{"formula": "orthorhombic ordered Ga0.2Al0.8As", "sg": "Imm2", "xc": "HSE06@PBE", "calculated smallest direct gap [eV]": 2.138}
{"formula": "monoclinic ordered GeSe0.5Te0.5", "sg": "P2_1/m", "case": "sheet, 1 layer", "xc": "rev-vdW-DF2", "calculated smallest direct gap [eV]": 0.691}
{"formula": "trigonal ordered Mg0.5Zn0.5O", "sg": "P3m1", "xc": "LDA", "calculated smallest direct gap [eV]": 1.554, "measured": "Mg0.5Zn0.5O (alloy, P63mc): band gap 4.5 eV (film)"}
{"formula": "triclinic TlInAl2Br8", "sg": "P-1", "case": "sheet, 2 layers", "xc": "rev-vdW-DF2", "calculated smallest direct gap [eV]": 2.294}
{"formula": "β-trisilicon tetranitride", "xc": "PBE0@PBE", "calculated smallest direct gap [eV]": 6.666, "measured": "Si3N4 (c (cubic), Fd-3m): band gap 4.8 eV"}
{"formula": "tetragonal ordered PbSe0.5Te0.5", "sg": "P4mm", "case": "(110) face, 9.5 Å film", "xc": "HSE06@PBE", "calculated smallest direct gap [eV]": 1.036, "measured": "bulk PbSe0.5Te0.5 (alloy, Fm-3m): band gap 0.3 eV (300 K, optical gap)"}
{"formula": "MgCdCl4", "sg": "C2/m", "case": "sheet, 2 layers", "xc": "LDA", "calculated smallest direct gap [eV]": 3.785}
{"formula": "monoclinic MgGeO3 (magnesium metagermanate)", "sg": "C2/m", "case": "(100) face, 11.6 Å film", "xc": "r²SCAN", "calculated smallest direct gap [eV]": 2.264, "measured": "bulk MgGeO3 (Pbca): optical gap 5.68 eV (polycrystal, 295 K, diffuse reflectance)"}
{"formula": "trigonal ordered AlAs0.5P0.5", "sg": "P3m1", "case": "(11-20) face, 3.9 Å film", "xc": "LDA", "calculated smallest direct gap [eV]": 2.172}
{"formula": "trigonal HfSSe", "sg": "P3m1", "case": "sheet, 5 layers", "xc": "PBE+D3(BJ)", "calculated smallest direct gap [eV]": 1.530}
{"formula": "tetragonal ordered Sn0.5Ge0.5O2", "sg": "I-4m2", "case": "(100) face, 7.8 Å film", "xc": "GLLB-SC", "calculated smallest direct gap [eV]": 4.224}
{"formula": "orthorhombic ordered Hf0.5Zr0.5O2", "sg": "Pmmn", "case": "(100) face, 5.4 Å film", "xc": "HSE06@PBE", "calculated smallest direct gap [eV]": 4.428}
{"formula": "rhombohedral CdHgSSe", "sg": "R3m", "case": "(11-20) face, 6.5 Å film", "xc": "HSE06", "calculated smallest direct gap [eV]": 1.987}
{"formula": "Ge (germanium)", "case": "(111) face, 16.6 Å film, hydrogen-capped", "xc": "PBEsol", "remark": "doubtful: the gap is so narrow that the bands may be crossed or inverted", "calculated smallest direct gap [eV]": 0.104}
{"formula": "InP (indium monophosphide)", "case": "(110) face, 4.2 Å film", "xc": "PBEsol+D3(BJ)", "calculated smallest direct gap [eV]": 1.910, "measured": "bulk InP (F-43m): band gap 1.3 eV (300 K)"}
{"formula": "NaCuO2", "sg": "C2/m", "xc": "PBE", "calculated smallest direct gap [eV]": 0.881}
{"formula": "chalcopyrite zinc germanium diarsenide", "sg": "I-42d", "case": "(110) face, 7.9 Å film", "xc": "PBE0@PBE", "calculated smallest direct gap [eV]": 2.212, "measured": "bulk ZnGeAs2 (chalcopyrite, I-42d): band gap 1.15 eV (300 K)"}
{"formula": "cubic cadmium difluoride", "case": "(111) face, 19.0 Å film", "xc": "PBE0@PBE", "calculated smallest direct gap [eV]": 6.092, "measured": "bulk CdF2 (Fm-3m): smallest direct gap 8.7 eV"}
{"formula": "monoclinic In3AlGaP5", "sg": "Cm", "case": "(010) face, 8.1 Å film", "xc": "r2SCAN+rVV10", "calculated smallest direct gap [eV]": 1.574}
{"formula": "1T-stannic selenide", "sg": "P-3m1", "case": "sheet, 1 layer", "xc": "r2SCAN+rVV10", "calculated smallest direct gap [eV]": 1.397, "measured": "bulk SnSe2 (CdI2 type, P-3m1): smallest direct gap 1.97 eV (single crystal, 77 K, allowed direct transitions, optical absorption edge)"}
{"formula": "TiGeO4", "sg": "Cmmm", "xc": "revPBE", "calculated smallest direct gap [eV]": 1.251}
{"formula": "trigonal ordered AlAs0.5Sb0.5", "sg": "P3m1", "case": "(11-20) face, 10.4 Å film", "xc": "PBE+D3", "calculated smallest direct gap [eV]": 1.336}
{"formula": "Ga3P2Sb", "sg": "P3m1", "case": "(11-20) surface, 7.9 Å film", "xc": "HSE06", "calculated smallest direct gap [eV]": 1.917, "measured": "Ga3P2Sb (alloy, F-43m): band gap 1.7 eV (film, spectroscopic ellipsometry)"}
{"formula": "rhombohedral CuInPI", "sg": "R3m", "case": "(11-20) face, 6.2 Å film", "xc": "LDA", "calculated smallest direct gap [eV]": 0.698}
{"formula": "ScGaN2", "sg": "P3m1", "xc": "HSE06", "calculated smallest direct gap [eV]": 3.302}
{"formula": "monoclinic YNbO4 (yttrium orthoniobate)", "sg": "P2_1", "xc": "PBE0@PBE", "calculated smallest direct gap [eV]": 5.786, "measured": "YNbO4 (C2/c): optical gap 4.3 eV (luminescence excitation spectrum)"}
{"formula": "orthorhombic AlGa2As3", "sg": "Cmc2_1", "xc": "HSE06@PBE", "calculated smallest direct gap [eV]": 1.723}
{"formula": "hafnon (hafnium(IV) silicate)", "case": "(110) face, 9.4 Å film", "xc": "HSE06@PBE", "calculated smallest direct gap [eV]": 6.140}
{"formula": "B4 magnesium monoxide", "case": "(10-10) face, 11.4 Å film", "xc": "HSE06", "calculated smallest direct gap [eV]": 4.491, "measured": "bulk MgO (Fm-3m): band gap 7.8 eV"}
{"formula": "rhombohedral Bi2Se3", "sg": "R-3m", "case": "sheet, 3 layers", "xc": "LDA", "calculated smallest direct gap [eV]": 0.318, "measured": "Bi2Se3 (tetradymite-type layered, R-3m): optical gap 0.82 eV (few layers, film, 2 layers, optical absorption)"}
{"formula": "ZrTiO4", "sg": "C2/m", "case": "(100) surface, 12.1 Å film", "xc": "MS2", "calculated smallest direct gap [eV]": 3.539, "measured": "bulk ZrTiO4 (alloy, Pbcn): band gap 3.65 eV (diffuse reflectance at room temperature)"}
{"formula": "altaite (lead monotelluride)", "xc": "PW91", "calculated smallest direct gap [eV]": 0.766, "measured": "smallest direct gap 0.32 eV (rocksalt, 300 K, direct)"}